Calculated properties

Ta2O5 [I4/mmm, tetragonal] was studied in DFT (r2SCAN), where its ΔE relative to Pmm2 equals 135.1 meV/atom. Within DFT (PBE), AgMn3Fe2O8 [R3m, rhombohedral] (at 3 GPa) is found to have a DOS within ~0.4 eV of EF of 0.561 states/eV per atom, a degree of spin polarisation around EF of -86.61 % and a max. atomic spin moment ms of 3.798 μ_B. chalcopyrite AgAlSe2 (-1.5% biaxial strain in the (100) plane) was studied in PET-OMAD-S+D3(BJ) (machine-learned potential), where its mean atomic volume equals 23 Å³/atom. As measured, unstrained AgAlSe2 (I-42d) has a volume of 23.83 Å³/atom (diffraction). Within PBE+D3(BJ), LiOH [P4/nmm] (+1.5% uniaxial strain along [100], other dimensions held) is found to have an average nearest-neighbor distance ⟨dNN⟩ of 1.295 Å, a shortest center-to-vertex distance in the H coordination polyhedron of 0.970 Å and a maximum distance from H to its first-shell neighbors of 0.970 Å. Pt4GeSi3 [Pmc21] (+1% uniaxial strain along [010]) was studied in PET-OMAD-S (machine-learned potential), where its ΔE vs. the undeformed cell equals 0.753 meV/atom and its uniaxial normal stress (compression negative) equals 1.636 GPa. GeTe [Ibam] was studied in rVV10, where its E_f equals 0.1 eV/atom. Measurements on GeTe (R3m) find a formation enthalpy of -33.5 kJ/mol. Sr3NbRu2O9 [Cmmm] was studied in DFT-LDA, where its net magnetization equals 0.1 μB per atom. CsSrBr3 [P1, triclinic] (at 2 GPa) was studied in DFT (PBE), where its conduction-band effective mass equals 0.36 mₑ. Within DFT (PBEsol), Ni3Zn3GaSb [Amm2, orthorhombic] (-1.2% biaxial strain in the (001) plane) is found to have a DOS within ~0.2 eV of EF of 0.425 states/eV per atom, a ΔE vs. the undeformed cell of 1.774 meV/atom and an average of the two in-plane principal stresses (tension taken as positive) of -1.691 GPa. HgMg2SeTe2 [I-4m2, tetragonal] (on the lattice of HgCd2SeTe2) was studied in PBE+D3(BJ), where its theoretical E_gap equals 0.6 eV. ReSTe [R3m, rhombohedral] was studied in r2SCAN+D3(BJ), where its DOS within ~0.2 eV of EF equals 0.755 states/eV per atom and its ⟨vF⟩ equals 3.094 10⁵ m/s. Within PET-OMat-S (machine-learned potential), V3Co4NiSi4 [Pm, monoclinic] is found to have a lowest ω_opt(Γ) (< 0 if imaginary) of 121.1 cm-1. Within DFT (PBEsol), HfTiO4 [C2/m, monoclinic] (+1.2% biaxial strain in the (001) plane) is found to have a lattice parameter a of 10.88 Å, a length of lattice vector b of 3.924 Å, a c lattice constant of 7.695 Å, a ρ_calc of 6.326 g cm⁻³, an average nearest-neighbor distance ⟨dNN⟩ of 1.964 Å and a shortest center-to-vertex distance in the Hf coordination polyhedron of 2.029 Å. When unstrained HfTiO4 (Pbcn) is measured, the density is 7.21 g/cm³. PbVO2S [P4/mmm, tetragonal] (at 3 GPa) was studied in BLYP, where its DOS within ~0.2 eV of EF equals 0.301 states/eV per atom, its degree of spin polarisation around EF equals 81.79 % and its max. atomic spin moment ms equals 1.056 μ_B. Within PET-OMat-S (machine-learned potential), WMoN2 [P3m1] is found to have a lowest ω_opt(Γ) (< 0 if imaginary) of -50.47 cm-1. Within GW (G0W0 from PBE), wurtzite GaN [P63mc] is found to have a theoretical Eg^dir of 2.910 eV. In experiments on GaN (P63mc), the band gap is 3.4 eV (wurtzite, optical). MgZnNF [P3m1, trigonal] was studied in DFT (PBE), where its bulk modulus B equals 81 GPa. CaMgAsI [Pmm2, orthorhombic] was studied in MACE-MPA-0 (machine-learned potential) (remark: without LO-TO splitting), where its highest phonon wavenumber at q = 0 (without LO–TO splitting) equals 359 cm-1. Co2FeAl [Fm-3m] was studied in SCAN, where its net magnetization equals 1.2 μB per atom. Experiment gives Co2FeAl (Fm-3m) a saturation moment per atom of 1.24 μB (Heusler). Sc4CdPb [P-6m2, hexagonal] was studied in SevenNet-0 (machine-learned potential), where its E_f equals -0.3 eV/atom. Nb3AsP2 [Cm] was studied in AM05, where its theoretical E_gap equals 0.0 eV. Within DFT (r2SCAN), MnTiO3 [R3c] (at 2.5 GPa) is found to have a conduction-band effective mass of 1.74 mₑ. Within GW (G0W0 from PBE), cristobalite-type AlPO4 [I-4, tetragonal] is found to have a theoretical E_gap of 8.7 eV. When AlPO4 (phase not stated) is measured, the optical gap is 8.1 eV. Within DFT (r2SCAN), W4S3Se4Te [P3m1, trigonal] (at 0.5 GPa) is found to have a theoretical Eg^dir of 0.826 eV. TiMo2NbS8 [P3m1] (+1% biaxial strain in the (0001) plane) was studied in vdW-DF-C09, where its DOS within ~0.4 eV of EF equals 0.292 states/eV per atom. Ga2AlSbAs2 [I-4m2, tetragonal] was studied in DFT (PBE) (remark: doubtful: the gap is so narrow that the bands may be crossed or inverted), where its theoretical Eg^dir equals 0.130 eV. Within DFT (PBEsol), corundum-type In2O3 (+2.4% biaxial strain in the (0001) plane) is found to have a hole effective mass mh* harmonically averaged over directions of 2.536 mₑ, a ΔE vs. the undeformed cell of 13.93 meV/atom and an average of the two in-plane principal stresses (tension taken as positive) of 7.095 GPa. TiSn3Se8 [P-3m1, trigonal] (-1% uniaxial strain along [1-100]) was studied in PBE+D3(BJ), where its average transverse strain equals 0.325 %. Within PET-OMat-S (machine-learned potential), MgCuO2 [Amm2, orthorhombic] is found to have a Debye temperature derived from elastic moduli of 518.7 K. A sheet of CrCl3 (+1% biaxial strain in its plane) was studied in hybrid DFT (HSE06), where its conduction band minimum below the vacuum level equals 4.4 eV. Within MACE-MPA-0 (machine-learned potential), ZrWCu6 [Pmm2, orthorhombic] is found to have a bulk modulus B of 155 GPa. CaZrIn3Sn3 [P4mm, tetragonal] was studied in DFT (PBEsol) (remark: doubtful: it includes the strain energy of another functional's geometry), where its E_f equals -0.3 eV/atom.